In experiments on Ti2O3 (R-3c), the volume is 10.44 Å³/atom (diffraction). At the HSE06 level, titanium(III) oxide (Ti2O3) (Immm, #71) shows an atomic volume of 11.1 Å3/atom. Experiment gives Ti3Sb (Pm-3n) a volume of 17.76 Å³/atom (diffraction). According to r2SCAN, Ti3Sb (Cmme, #67) has an atomic volume of 17.9 Å3/atom. At the r2SCAN level, Zr9C8 (P-31m, #162) shows an atomic volume of 13.9 Å3/atom. At the r²SCAN+rVV10 level, Pb2TiO6 (Pbcn, #60) shows an atomic volume of 12.3 Å3/atom. According to r2SCAN, Ga6Ge2BiAs3 (Cm, #8) has an atomic volume of 24.2 Å3/atom. According to r2SCAN, BaIrGe (P4/nmm, #129) has an atomic volume of 29.0 Å3/atom. According to r²SCAN+rVV10, Pb2La2O7 (Fd-3m, #227) has an atomic volume of 15.1 Å3/atom. At the r2SCAN level, Sr16PaRuTa6O24N8 (P1, #1) shows an atomic volume of 15.0 Å3/atom. At the rev-vdW-DF2 level, Ge3As2Te6 (P63mc, #186) shows an atomic volume of 27.6 Å3/atom. According to rev-vdW-DF2, Sr4Sm4Ga3AlO16 (P1) has an atomic volume of 13.8 Å3/atom. At the r2SCAN level, LaTa2O6 (R32, #155) shows an atomic volume of 13.7 Å3/atom. According to HSE06, Cd4B6O13 (I-43m, #217) has an atomic volume of 10.3 Å3/atom.